Computed values

rhombohedral ScLaBiFeO6 (No. 146) by r2SCAN meta-GGA (remark: not the ground state) -> unit-cell parameter a 5.682 Å, lattice parameter c 13.88 Å, crystallographic density Dx 6.994 g/cm³, average nearest-neighbor distance 2.084 Å, minimum first-shell coordination distance d_min of Sc 2.078 Å, longest Sc bond length in the first coordination shell 2.114 Å
hexagonal SbTaBi2I2 (No. 187) by DFT (PBE) (remark: doubtful: it includes the strain energy of another functional's geometry) -> E_f 0.31 eV/atom
InGaSeTe (P-6m2) by PBE+D3(BJ) -> lowest optical-branch frequency at the BZ center (negative for an imaginary mode) 19.78 cm⁻¹
hexagonal W3TlO9 (No. 183) by DFT (PBEsol) -> density of states within about 0.4 eV of the Fermi energy 0.143 states/eV per atom
rhombohedral Bi2RuFeO6 (No. 146), -3% strain applied along the [0001] axis by DFT-LDA -> density of states within about 0.2 eV of the Fermi energy 0.772 states/eV per atom, spin polarization near EF 11.80 %, largest local spin magnetic moment μ_spin 3.510 Bohr magnetons
monoclinic LaAgSTe (No. 14), ε_biax = +1.6% in the (010) plane, all other strains zero by MACE-MPA-0 (machine-learned potential) -> E_strain 4.647 meV atom⁻¹, mean in-plane stress σ∥ (positive = tensile) 1.734 GPa
magnesite (MgCO3), +1.2% strain applied along the [11-20] axis by PBE+D3 -> average volume per atom 9.8 Å^3/atom [experimental value: unstrained MgCO3 (R-3c): volume 9.29 Å³/atom (diffraction)]
monoclinic CoNi3Si2 (No. 11), ε_biax = +3.6% in the (001) plane, all other strains zero by DFT (PBE) -> density of states within about 0.4 eV of the Fermi energy 0.568 states/eV per atom
rhombohedral Mg2Hg2S3Se (No. 160) by MACE-MPA-0 (machine-learned potential) -> incompressibility 50 GPa
Hf3ZrO8 (P1) by LDA+U -> me* 1.47 m_e
tetragonal NiCoSi4 (No. 123) by DFT (PBEsol) -> crystallographic density Dx 5.032 g/cm³, average nearest-neighbor distance 2.301 Å, unit-cell parameter a 3.766 Å, lattice parameter c 5.350 Å, mean bond length between the Ni site and its 8 nearest neighbours 2.323 Å
rhombohedral Ca7MnRh2O12 (No. 155) by r2SCAN meta-GGA -> magnetic moment per atom 0.14 μB per atom
trigonal Co3Ni4Cu3 (No. 156) by vdW-DF -> magnetic moment per atom 0.66 μB per atom
NiAs-type NiSe by rev-vdW-DF2 -> average volume per atom 15.3 Å^3/atom [experimental value: volume 15.51 Å³/atom (diffraction)]
tetragonal NiAl2 (No. 139) by r2SCAN meta-GGA -> density of states within about 0.2 eV of the Fermi energy 0.251 states/eV per atom, mean magnitude of the group velocity on the Fermi surface 7.979 10⁵ m/s
tetragonal SnSi4C5 (No. 119) by DFT (PBEsol) -> calculated bandgap energy 1.04 eV
tetragonal HfTaC2 (No. 123) by PET-MAD-S 1.6 (machine-learned potential) -> incompressibility 241 GPa
monoclinic SrRuO3 (No. 12), (100)-plane biaxial strain: +2% by DFT (PBE) -> longest Ru bond length in the first coordination shell 2.026 Å, strain along the (100) plane normal -2.929 %
cubic CoPt (No. 221) by EAM (force field) -> average volume per atom 12.4 Å^3/atom [experimental value: CoPt (P4/mmm): volume 13.34 Å³/atom (diffraction)]
rhombohedral Ni3SO6 (No. 146), spins antiparallel between neighbouring (10-10) planes by optB88-vdW (remark: doubtful: it includes the strain energy of another functional's geometry) -> ΔE relative to the ferromagnetic (FM) start -33.19 meV per Ni atom
NdLaSe6, sheet by DFT-LDA -> magnetic moment per atom 0.39 μB per atom
trigonal Mo4SeTe7 (No. 156) by r2SCAN meta-GGA (remark: doubtful) -> me* 0.82 m_e
trigonal Ga3AlN4 (No. 156), (0001)-plane biaxial strain: +1% by DFT (PBEsol) -> strain along the (0001) plane normal -0.502 %
trigonal Au3Pd4Sn2 (No. 164) by DFT (PBE) (remark: doubtful: it includes the strain energy of another functional's geometry) -> E_f 0.00 eV/atom